Cs2PbCl2At2 [I4/mmm, tetragonal], +1% uniaxial strain parallel to [110] by DFT (LDA) → energy relative to the unstrained structure 0.337 meV per atom, tension-positive uniaxial stress 0.257 GPa
CdHgZn2Se4 [P-42m, tetragonal] by WC (remark: doubtful: it includes the strain energy of another functional's geometry) → E_form -0.5 eV/atom
SrAu5 [P6/mmm] by DFT-PBEsol → volume 21 Å³ per atom; vs experiment: volume = 21.10 Å³/atom (diffraction)
NaLiCdTiO4 [I-4] by DFT-r2SCAN → volume 13 Å³ per atom
CaAlSbO [P63mc] by DFT-r2SCAN → E_form -1.8 eV/atom
Ti2MoNi [Fm-3m] by DFT-HSE06 (remark: doubtful: it includes the strain energy of another functional's geometry) → E_form -0.3 eV/atom
SrAg2PbCl6 [R-3, rhombohedral], under an applied pressure of 3 GPa by evGW0@r2SCAN → computed band-gap energy 5.2 eV
V2InN [P63/mmc, hexagonal] by MACE-MPA-0 (machine-learned potential) → E_form -0.6 eV/atom
BaSr2CaS4 [Cmmm, orthorhombic] by DFT-r2SCAN → mass per unit volume 3.599 g/cm³, ⟨d_NN⟩ 2.973 Å, a 8.574 Å, lattice constant b 12.11 Å, cell parameter along the c axis 4.274 Å, average distance from Sr to its 6 nearest neighbors 3.030 Å
IrAgTe4 [P2/m], at 1 GPa by DFT-PBEsol (remark: without LO-TO splitting) → highest phonon wavenumber at q = 0 (without LO–TO splitting) 181 cm-1
Hf2Ge [I4/mcm, tetragonal], +1.5% uniaxial strain parallel to [100] by DFT-r2SCAN → volume 19 Å³ per atom
Ti4RuIrSi4 [C2/m, monoclinic] by AM05 → volume 14 Å³ per atom